Simulation summary

According to SCAN, beta-MgPd₃ (remark: doubtful) has an average Fermi velocity of 3.480 10⁵ m/s.

Experiment gives unstrained EuO (rock salt, Fm-3m) an ordered moment of 6.9 μB (for Eu). At the PBE level, EuO (#225) (uniaxial strain ∥ [111]: +0.5%) shows an average Fermi velocity of 1.358 10⁵ m/s, a maximum atom-resolved spin moment of 6.573 μ_B, a ΔE vs. the undeformed cell of 0.096 meV atom⁻¹ and a stress along the uniaxial loading direction (positive for tension) of 0.706 GPa.

According to rSCAN, NiCu3 (Pmm2) (remark: doubtful) has an average Fermi velocity of 4.732 10⁵ m/s.

In experiments on MnTe (P63/mmc), the ordered moment is 4.62 μB (for Mn, at 2 K, by neutron diffraction, on a single crystal). At the AM05 level, MnTe (#194) (-1% equibiaxial strain in (0001)) shows an average Fermi velocity of 3.229 10⁵ m/s, a maximum atom-resolved spin moment of 3.676 μ_B, a ΔE vs. the undeformed cell of 1.157 meV atom⁻¹ and an average in-plane normal stress (+ tensile, − compressive) of -0.743 GPa.

According to PBEsol, InCuOTe (#25) (at the lattice parameters of ScCuOTe) has an average Fermi velocity of 2.737 10⁵ m/s.

According to PW91, Cu₃In (#164) (under an applied pressure of 4 GPa) has an average Fermi velocity of 8.583 10⁵ m/s.

At the r²SCAN level, TiGe (P63/mmc) (remark: doubtful) shows an average Fermi velocity of 2.911 10⁵ m/s.

At the LDA level, NiAg₃ (#221) shows an average Fermi velocity of 4.510 10⁵ m/s.

According to WC, NiCu (#65) (under an applied pressure of 12 GPa) has an average Fermi velocity of 3.423 10⁵ m/s.

According to LDA (VWN), AuSbSe2 (P4mm) has an average Fermi velocity of 9.347 10⁵ m/s.

At the PBEsol level, SnAl2 (I4/mmm) (on the lattice of GaAl2) (remark: doubtful) shows an average Fermi velocity of 12.78 10⁵ m/s.

At the AM05 level, As (#221) (remark: doubtful) shows an average Fermi velocity of 15.77 10⁵ m/s.